Calculated properties

| compound | space group | case | method | remark | result | experiment |
|---|---|---|---|---|---|---|
| SbTe | P63/mmc, hexagonal | from an initial WZ structure | DFT (PBE) | - | calculated band gap E_g 0.00 eV | - |
| PbGeCSi | R3m, rhombohedral | - | SevenNet-l3i5 (machine-learned potential) | without LO-TO splitting | highest Γ-point phonon frequency 783 cm⁻¹ | - |
| InAl5P6 | Pmm2, orthorhombic | at the lattice parameters of InAl5As6 | HSE06@PBE | - | calculated band gap E_g 2.32 eV | - |
| In4SeS3 | P3m1, trigonal | - | PBE+D3(BJ) | - | bulk modulus 29 GPa | - |
| Cs2Pb2Cl3Br3 | P-4m2 | +3% biaxial strain in the (001) plane | DFT (PBE) | - | atomic volume 42.6 Å^3/atom | - |
| NbCu5 | P6322 | - | DFT (r2SCAN) | - | atomic volume 12.7 Å^3/atom | - |
| MnPtAs | F-43m, cubic | - | DFT (r2SCAN) | - | atomic volume 17.9 Å^3/atom | - |
| ScInSi2O7 | C2/c, monoclinic | - | DFT (PBE) | - | conduction-band effective mass 0.46 m0 | - |
| PbCdSSe | R3m, rhombohedral | - | DFT (PBEsol) | - | heat of formation -0.51 eV atom⁻¹ | - |
| cubic KTO | - | +0.8% biaxial strain parallel to (111) | revPBE | - | calculated smallest valence-to-conduction band gap at the same k-point 2.777 eV | unstrained KTaO3 (Pm-3m): smallest direct gap 4.35 eV (single crystal, spectroscopic ellipsometry) |
| InGaAlN3 | P3m1, trigonal | +1.5% biaxial strain parallel to (0001) | DFT (r2SCAN) | - | direction-averaged hole mass m_h (harmonic mean) 0.593 m0 | - |
| BaCaHf2O6 | Pm | +1.5% uniaxial strain along [010] | DFT (PBEsol) | doubtful | direction-averaged hole mass m_h (harmonic mean) 1.716 m0 | - |